Computed values

According to RPBE, the (010) surface of FeNiB2 [Amm2] (8.6 Å film) (remark: doubtful) has a vacuum work function of 4.3 eV.
At the PBEsol level, orthorhombic VMo2NbO8 [Pmmm, No. 47] (remark: doubtful) shows a calculated VBM–CBM gap of 0.0 eV.
At the MACE-MPA-0 (machine-learned potential) level, orthorhombic Cu2NiSn [Cmcm, No. 63] shows a bulk modulus K of 123 GPa.
According to PET-OMat-S (machine-learned potential), an Al substitutional on Hg (Al_{Hg}) in triclinic Cd2HgZnSe4 [P1, No. 1] (site fraction 1/4) has an energy of substitution of -1.1 eV.
At the WC level, a Ti substitutional on Ta (Ti_{Ta}) in tetragonal TaIrCo2 [P4/mmm, No. 123] (with 12.5% titanium) shows a density of states within about 0.4 eV of the Fermi energy of 0.871 states/eV per atom.
At the HSEsol level, the (100) facet of monoclinic PdPtS2 [P2/m, No. 10] (slab thickness = 15.3 Å) (remark: doubtful: the step to a band edge, which was taken from another method's bands, may not hold here) shows a calculated minimum vertical band gap of 1.145 eV.
According to PBE, a neutral vacant In site (Va_{In}) (site 1 of 3) in trigonal In3Al3PAs5 [P3m1, No. 156] (supercell size: 36 atoms) has an average nearest-neighbor outward relaxation at the defect site of -0.130 angstrom and a displacement d_max of the most displaced host atom of 0.183 angstrom.
According to r2SCAN, a neutral Al-on-In antisite (Al_{In}) in rhombohedral InAlO3 [R32, No. 155] (pure-element reservoirs, 40-atom supercell) (remark: doubtful: it includes the strain energy of another functional's geometry) has a formation enthalpy of -3.1 eV.
At the LDA level, orthorhombic MgCdZnTe3 [Imm2, No. 44] shows a volume per atom of 31 Å3/atom.
According to PBE, a (100) film of ZrTiO4 (about 10 Å thick) has an ionization potential of 6.5 eV.
At the PBE0@PBE level, a sheet of monoclinic SnGeBi4Te8 [C2/m, No. 12] (2 monolayers) shows a calculated VBM–CBM gap of 1.4 eV.
At the PBEsol level, a (001) film of potassium chloride (KCl) (approximately 12 Å thick, with Au on the outermost K sites) shows a conduction band minimum below the vacuum level of 6.0 eV.
According to HSE06@PBE, an Al substitutional on Pb (Al_{Pb}) in a sheet of lead(II) oxide (PbO) (with 25% aluminum) (remark: doubtful) has an ionization potential of 3.1 eV.
According to PBEsol, Pb substituting for Sb in AuSb2 [Pa-3] (1 in 16) has a density of states within about 0.4 eV of the Fermi energy of 0.412 states/eV per atom.
According to HSE06@PBE, a sheet of monoclinic Ge2SSe [P21/m, No. 11] (2 monolayers) has an ionization potential of 5.2 eV. When Ge2SSe (alloy, Pnma) is measured, the ionisation energy is 5.6 eV (XPS).
According to rev-vdW-DF2, trigonal PdTeSe [P3m1, No. 156] has a volume per atom of 23 Å3/atom.
At the PBE+D3 level, a sheet of trigonal GeSSe [P3m1, No. 156] (2 monolayers) (remark: doubtful) shows a vacuum work function of 6.0 eV.
At the PBEsol level, the (100) surface of Co2PtAl [I4/mmm] (9.1 Å film) shows a calculated VBM–CBM gap of 0.0 eV.
According to revTPSS, a sheet of 3R-WS2 [R3m] (3 layers) (remark: doubtful) has an ionization potential of 5.2 eV. Experimentally, WS2 (R3m) has an ionisation energy of 5.74 eV (film, 1 layer).
At the r2SCAN level, N substituting for O (4-fold site) in monoclinic ZrO2 [P21/c] (12.5% N) shows a net spin magnetization integrated over the cell of 1 Bohr magnetons and a maximum site-projected spin moment of 0.517 Bohr magnetons.
At the r²SCAN+rVV10+SOC level, a sheet of monoclinic MoSTe [Cm, No. 8] (3 monolayers) shows a calculated minimum vertical band gap of 0.460 eV.
At the r2SCAN level, the (10-10) facet of wurtzite gallium antimonide [P63mc, No. 186] (slab thickness = 3.8 Å) shows a mean NN distance of 2.620 angstrom, a film thickness t from the outermost nuclear positions of 2.000 angstrom and a minimum nearest-neighbour distance of 2.620 angstrom.
At the PBE level, orthorhombic VTa2NbO8 [Cmm2, No. 35] shows a density of states within about 0.4 eV of the Fermi energy of 0.393 states/eV per atom, a spin polarization near the Fermi level of 34.05 % and a maximum site-projected spin moment of 2.134 Bohr magnetons.
According to PBE, the (010) facet of orthorhombic platinum tetrafluoride (PtF4) [Fdd2, No. 43] (slab thickness = 9.6 Å) has a vacuum work function of 8.2 eV.